compound; space group; case; experiment; method; remark; result
RbMnP; P4/nmm; -; a = 4.284 Å (292 K, neutron powder diffraction); rev-vdW-DF2; doubtful: this method may have relaxed the cell to another structure than the given one; "volumetric mass density 3.359 g/cm3; mean distance to the closest neighbouring atom 2.680 Å; lattice parameter a 3.919 Å; length of lattice vector c 11.03 Å; mean P-site bond distance (CN = 4) 2.331 Å"
C6F6; P2_1/c; -; -; r2SCAN+D4; doubtful; hole conductivity effective mass (directional harmonic mean) 3.891 m_e
HfZr2VN4; C2; -; -; DFT-HSE06; -; magnetic moment per atom 0.3 Bohr magnetons per atom
InGaNAs; Pmm2; -; -; MS-PBEl; -; D(E) averaged from about 0.4 eV below to about 0.4 eV above E_F 0.068 states/eV per atom
MgMnSe2; P4/mmm; -; -; MS-B86bl; not the ground state; average volume per atom 21 A^3/atom
WNb2S2Te4; P3m1; -; -; DFT-r2SCAN; doubtful: it includes the strain energy of another functional's geometry; ΔH_f -0.5 eV atom⁻¹
SnPb4S2Te3; I4mm; (001) in-plane biaxial strain of -0.8%; -; DFT-HSE06; -; average volume per atom 31 A^3/atom
CuHg2InS4; Cm; -; -; vdW-DF-C09; -; average volume per atom 23 A^3/atom
BaCaMnO4; I4mm; -; -; HISS; -; magnetic moment per atom 0.0 Bohr magnetons per atom
Hf5Cd4Al; P4/mmm; -; -; DFT-PBEsol; -; D(E) averaged from about 0.2 eV below to about 0.2 eV above E_F 0.881 states/eV per atom
Sc4WMn5; P4/mmm; -; -; DFT-PBEsol; -; bulk modulus B_0 116 GPa
MgAl2PbO6; R3; -; -; MACE-MPA-0 (machine-learned potential); -; average volume per atom 10 A^3/atom
Co2Fe5Pd; Imm2; -; -; DFT-r2SCAN; -; magnetic moment per atom 2.2 Bohr magnetons per atom
MgIn2Se4; I-4; -; -; MACE-MPA-0+D3(BJ) (machine-learned potential); -; average volume per atom 28 A^3/atom
Hg4Zn2Se5Te; P3m1; -; -; PET-MAD-S 1.6 (machine-learned potential); -; bulk modulus B_0 48 GPa
ordered Hf0.25Zr0.5Ti0.25N; C2; -; -; DFT-HSE06; -; D(E) averaged from about 0.4 eV below to about 0.4 eV above E_F 0.296 states/eV per atom
Ag4InBi; F-43m; -; -; WC; -; average volume per atom 20 A^3/atom
Co2ZrSi2; I4/mmm; -1% [100] uniaxial strain; -; mBEEF; -; calculated band gap E_g 0.0 eV
WIr2Co; Cmcm; -; -; DFT-PBEsol; -; average volume per atom 13 A^3/atom
Fe14CoCd; Cmmm; -; -; PET-OMat-S (machine-learned potential); -; min. optical phonon freq. at Γ (imag. as negative) 80.26 cm^-1
LuHgSn2; P4/nmm; cell parameters taken from LuGaSn2; -; DFT-r2SCAN; -; "mean distance to the closest neighbouring atom 3.074 Å; mean Hg-site bond distance (CN = 12) 3.130 Å"
Ba2Ir3O8; C2/m; -; -; DFT-PBEsol; -; ΔH_f -1.5 eV atom⁻¹
ReRu3; P6_3/mmc; -; -; MS1; -; ΔH_f -0.1 eV atom⁻¹
rutile TaO2; P42/mnm; +2.25% uniaxial strain along [100]; -; DFT-HSE06; -; D(E) averaged from about 0.2 eV below to about 0.2 eV above E_F 0.190 states/eV per atom
TiWO4; C2/m; -; -; DFT-r2SCAN; -; average volume per atom 12 A^3/atom
Na2MgSiS4; I-42m; cell parameters taken from Na2MgGeS4; -; PET-MAD-S 1.6+D3(BJ) (machine-learned potential); -; "elastic tensor component C44 10.65 GPa; Poisson's ratio (Hill) 0.296; v_L (polycrystal) 4.871 km s⁻¹; polycrystalline shear wave velocity 2.621 km s⁻¹; Debye temperature Θ_D from the average sound velocity 321.3 K"
Zn3PbHg2S6; P1; cell parameters taken from Zn3CdHg2S6; -; optB86b-vdW; -; calculated band gap E_g 0.9 eV
CuCo; Pmma; -; -; SevenNet-l3i5 (machine-learned potential); without LO-TO splitting; ω_max(Γ) 283 cm^-1
UNI; -; two-dimensional (2D) nanosheet; -; DFT-PBEsol; doubtful; "D(E) averaged from about 0.2 eV below to about 0.2 eV above E_F 1.369 states/eV per atom; spin polarization P close to the Fermi level 99.73 %; highest spin magnetic moment among all atomic sites 1.517 μ_B"
W3S2Te4; P3m1; -; -; DFT-HSE06; doubtful: it includes the strain energy of another functional's geometry; ΔH_f -0.3 eV atom⁻¹
ordered Sn0.45Ge0.15Si0.4; C2; +1% [001] uniaxial strain; -; DFT-HSE06; -; calculated smallest direct gap 0.416 eV
KNaSr2Cl6; R3; -1.6% biaxial strain in the (10-10) plane; -; DFT-HSE06; -; calculated band gap E_g 6.7 eV